DFT results

According to PBE+D3(BJ), ordered MoS$_{0.25}$SeTe$_{0.75}$ in No. 156 (+1% isotropic strain within the (0001) plane) (remark: without LO-TO splitting) has a highest optical phonon frequency at Γ of 399 cm^-1. According to GGA-PBEsol, AgCoAl in I4mm (+1.5% biaxial strain in the (001) plane) (remark: without LO-TO splitting) has a highest optical phonon frequency at Γ of 311 cm^-1. At the GGA-PBE level, PbSnO$_3$ (lead metastannate) in No. 38 (remark: without LO-TO splitting) shows a highest optical phonon frequency at Γ of 603 cm^-1. At the PBE+D4 level, BN in F-43m (-1% biaxial strain in the (001) plane) (remark: without LO-TO splitting) shows a highest optical phonon frequency at Γ of 1069 cm^-1. In experiments on unstrained BN (zinc blende, F-43m), the highest zone-centre phonon is 1055 cm⁻¹ (UV Raman). At the GGA-PBEsol level, TaAs (tantalum arsenide) in No. 109 (+1% isotropic strain within the (001) plane) (remark: without LO-TO splitting) shows a highest optical phonon frequency at Γ of 257 cm^-1. When unstrained TaAs (non-centrosymmetric body-centred tetragonal, I41md) is measured, the highest zone-centre phonon is 260.9 cm⁻¹ (single crystal, 300 K, polarized Raman scattering). According to GGA-PBEsol, rock-salt scandium nitride in No. 225 (remark: without LO-TO splitting) has a highest optical phonon frequency at Γ of 304 cm^-1. Experiment gives ScN (Fm-3m) a highest zone-centre phonon of 340.7 cm⁻¹ (film, spectroscopic ellipsometry). According to GGA-PBE, ordered Cd$_{0.5}$Zn$_{0.5}$S$_{0.5}$Se$_{0.5}$ in No. 25 ([001] axis strained uniaxially by +0.8%) (remark: without LO-TO splitting) has a highest optical phonon frequency at Γ of 255 cm^-1. According to r²SCAN, ordered InP$_{0.5}$As$_{0.5}$ in No. 156 (+1% isotropic strain within the (0001) plane) (remark: without LO-TO splitting) has a highest optical phonon frequency at Γ of 324 cm^-1.